{"formula": "tetragonal Ba2FeNbO6 (BFN)", "sg": "P4/mmm", "xc": "r²SCAN", "remark": "doubtful: it includes the strain energy of another functional's geometry", "formation energy [eV/atom]": -2.8}
{"formula": "anti-K2NiF4-type Ba4As2O", "case": "under biaxial strain of +1.6% in the (100) plane", "xc": "PBEsol", "hole mass (harmonic mean over directions) [m_e]": 0.257, "energy relative to the unstrained cell [meV/atom]": 4.774, "mean in-plane stress, positive in tension [GPa]": 1.454}
{"formula": "orthorhombic CuAgMg", "sg": "Imma", "case": "uniaxial strain ∥ [010]: +2%", "xc": "PET-OMAD-S (machine-learned potential)", "volume [Å³/atom]": 16}
{"formula": "HFeO2", "sg": "Cm", "xc": "PBEsol", "net magnetic moment [μB/atom]": 0.0}
{"formula": "MoWSe4", "case": "2D sheet", "xc": "PBEsol", "remark": "doubtful", "mean electron effective mass [m_e]": 0.50}
{"formula": "cubic perovskite SrNbO3", "sg": "Pm-3m", "case": "-0.5% biaxial strain in the (001) plane", "xc": "WC", "volume [Å³/atom]": 13, "experimental value": "unstrained SrNbO3 (Pnma): volume 13.07 Å³/atom (diffraction)"}
{"formula": "monoclinic YAs3O8", "sg": "Cm", "xc": "PBEsol", "density [g/cm³]": 5.573, "mean distance to the nearest neighbour [Å]": 1.874, "lattice constant a [Å]": 13.56, "lattice constant b [Å]": 3.730, "lattice constant c [Å]": 5.208, "β of the conventional cell [°]": 91.99}
{"formula": "monoclinic Ge3Si5", "sg": "Cm", "xc": "PBEsol", "volume [Å³/atom]": 21}